First-principles data

vdW-DF2 gives Sb2Ga3BP6 [Pmm2] a density of states within about 0.4 eV of the Fermi level of 0.171 states/eV per atom.
MVS predicts that KSbS2 [#15] (ε_[010] = +0.75%, uniaxial) has a calculated smallest direct gap of 2.227 eV. When unstrained KSbS2 (C2/c) is measured, the band gap is 1.67 eV (polycrystal, 300 K, database entry flagged as not calculated).
SevenNet-0 (machine-learned potential) predicts that LaAgSeS [P3m1] has an elastic constant C44 of 9.21 GPa and a Poisson's ratio (Hill average) of 0.360.
r2SCAN+rVV10 predicts that HfRhNiCu [#47] ((001)-plane biaxial strain: +0.8%) has a volume of 13.8 Å³/atom.
r2SCAN+rVV10 gives TaNi2Al [#123] an energy of formation of -0.43 eV/atom.
WC predicts that K2AuAgS2 [#12] has a calculated band gap of 1.48 eV.
GAM gives LiSbSe2 [R-3m] a volume of 25.1 Å³/atom.
TM predicts that nickel monoboride [#63] has a volume of 7.8 Å³/atom. When it is measured, the volume is 8.02 Å³/atom (diffraction).
hybrid DFT (HSE06) predicts that Ti2VCu [P42/mmc] has a volume of 14.4 Å³/atom.
hybrid DFT (HSE06) gives Pd3CuNi2In6 [R-3] a volume of 19.2 Å³/atom.
DFT (r2SCAN) predicts that kesterite CZGeSe has a mean electron mass of 0.06 m_e.
DFT (PBEsol) predicts that GaAl2BP4 [#160] ((0001)-plane biaxial strain: +1.2%) (remark: doubtful) has a mean electronic relative permittivity of 9.782 and a long-wavelength refractive index (mean over directions) of 3.128.
DFT (r2SCAN) predicts that sulvanite copper niobium sulfide [#215] has a lattice constant a of 5.484 Å, a density of 4.146 g/cm³ and a mean distance to the nearest neighbour of 2.327 Å. As measured, Cu3NbS4 (P-43m) has a = 5.5 Å (X-ray diffraction).
DFT (PBEsol) predicts that WRh2Ni [#139] has an energy of formation of -0.21 eV/atom.
SevenNet-l3i5 (machine-learned potential) predicts that Y2LaInO [#123] has a volume of 23.5 Å³/atom.
hybrid DFT (HSE06) gives Sc2PbTiO6 [R3] a calculated band gap of 3.79 eV.
DFT (PBEsol) gives CoIn2 [#140] (remark: doubtful) a density of states within about 0.2 eV of the Fermi level of 0.719 states/eV per atom.
SevenNet-0 (machine-learned potential) gives LaIr2B2N [#139] (ε_[001] = +0.8%, uniaxial) a lowest optical phonon at the zone centre (negative if imaginary) of 66.76 cm⁻¹.
hybrid DFT (HSE06) gives La4CuIn3 [#25] a density of states within about 0.2 eV of the Fermi level of 0.706 states/eV per atom.
DFT (r2SCAN) predicts that AlGa3P2Sb2 [#5] ((100)-plane biaxial strain: -1%) has a lowest optical phonon at the zone centre (negative if imaginary) of 76.64 cm⁻¹, a mean electronic relative permittivity of 11.26 and a long-wavelength refractive index (mean over directions) of 3.356.
hybrid DFT (HSE06) predicts that Li2Ca4PNSe2 [#139] has a calculated band gap of 2.08 eV.
DFT (PBEsol) predicts that MgAl2Se4 [I-4] has a hole mass (harmonic mean over directions) of 1.008 m_e, a shear modulus (Hill average) of 18.80 GPa, a Young's modulus (Hill average) of 47.97 GPa, an elastic constant C11 of 51.67 GPa and an elastic constant C12 of 22.41 GPa.
PET-OMAD-S (machine-learned potential) predicts that half-Heusler LuNiSb (4 GPa) (remark: without LO-TO splitting) has a top optical phonon of 198 cm-1.
DFT (PBEsol) gives LaTiAu2Ga [#119] a resistivity times mean free path, ρλ (in the basal plane) of 15.87 10⁻¹⁶ Ω m², a resistivity times mean free path, ρλ (along c) of 30.68 10⁻¹⁶ Ω m², a Poisson's ratio (Hill average) of 0.392, a longitudinal speed of sound in a polycrystal of 3.684 km/s, a transverse speed of sound in a polycrystal of 1.554 km/s and an elastic Debye temperature of 190.4 K.
DFT (PBEsol) predicts that TiAg [#51] has an energy of formation of 0.05 eV/atom. As measured, TiAg (P4/nmm) has a formation enthalpy of -3.199 kJ/mol (powder, direct synthesis calorimetry).
hybrid DFT (HSE06) predicts that PbSi5C6 [#25] has a calculated band gap of 1.52 eV.
HSE06+BSE gives AlSCl [#156] (+1.5% uniaxial deformation along [1-100], cell otherwise fixed) a binding energy of the lowest direct exciton of 0.427 eV, an energy of the lowest bright exciton of 4.548 eV and a refractive index at 589 nm with excitons of 2.075.
DFT (PBEsol) gives Li2SrSnTe2Se2 [#42] (remark: doubtful) a mean electronic relative permittivity of 7.699 and a long-wavelength refractive index (mean over directions) of 2.775.
DFT (PBEsol) predicts that Ga7P4As3 [#160] (same cell size and shape as Al7P4As3) (remark: doubtful) has a static permittivity of 14.1.
r2SCAN+rVV10 predicts that Mg2HgCd2S5 [#119] (1.5 GPa) has a volume of 23.6 Å³/atom.
BEEF-vdW predicts that Al2Ir [#47] has a density of states within about 0.2 eV of the Fermi level of 0.330 states/eV per atom.
DFT (PBEsol) predicts that ScInN2 [#12] has an elastic Debye temperature of 606.7 K.